Simulation summary

crystal & symmetry & system & functional & remark & result & observed \\
\hline
Si2 Ta1 & Fddd, no. 70 & - & PBE & - & electronic density of states near the Fermi level (within about 0.2 eV) 0.282 states/eV per atom & - \\
orthorhombic SrSnO3 & Pnma, no. 62 & under uniaxial strain of -1% in the [010] direction & MACE-MPA-0 (machine-learned potential) & - & strain energy 0.844 meV atom⁻¹; σ (uniaxial, tension positive) -1.995 GPa & - \\
B1 H4 Na1 & P42/nmc, no. 137 & - & PBEsol & doubtful & length of lattice vector a 4.226 Å; unit cell dimension c 5.758 Å & a = 4.354, c = 5.907 Å (tetragonal, 78 K, body-centred cell, X-ray diffraction) \\
bcc Au & - & - & MACE-MPA-0 (machine-learned potential) & - & cell volume per atom 18.2 Å^3/atom & Au (Fm-3m): volume 16.96 Å³/atom (diffraction) \\
F6 In1 Li1 Tl2 & Fm-3m, no. 225 & under uniaxial strain of +2% in the [001] direction & vdW-DF2 & - & cell volume per atom 16.3 Å^3/atom & - \\
ZrO2 & P42/nmc & - & PET-OMat-S+D3(BJ) (machine-learned potential) & - & B0 180 GPa & ZrO2 (P21/c): bulk modulus 187 GPa (single crystal, average of single-crystal elastic constants from Brillouin scattering) \\
Au2 S4 Sn1 Zn1 & I-4, no. 82 & - & PBEsol & - & ΔHf -0.27 eV/atom & - \\
Bi1 Ge1 S4 Sb1 & R3m, no. 160 & - & LDA & doubtful: the gap is so narrow that the bands may be inverted & effective mass of electrons 0.18 m₀ & - \\
ZrSnS3Se & P3m1 & -2.4% biaxial strain in the (0001) plane & PBE+D3(BJ) & - & strain energy 13.14 meV atom⁻¹; average of the two in-plane principal stresses (tension taken as positive) -3.917 GPa & - \\
O5 Ta2 & Cmmm, no. 65 & +1% isotropic strain within the (100) plane & r2SCAN+rVV10 & - & orientationally averaged effective hole mass (harmonic average) 2.155 m₀; strain energy 4.127 meV atom⁻¹; average of the two in-plane principal stresses (tension taken as positive) 5.011 GPa & - \\
Ag6 Au1 Pd1 & P4/mmm, no. 123 & under uniaxial strain of -1% in the [001] direction & SevenNet-0 (machine-learned potential) & - & strain energy 0.170 meV atom⁻¹; σ (uniaxial, tension positive) -0.307 GPa & - \\
Ga1 Se1 & - & 2D sheet, under an in-plane biaxial strain of +1.6% & PBE & - & strain energy 4.260 meV atom⁻¹; average in-plane stress σ2D (+ tensile, − compressive) 1.300 N/m & - \\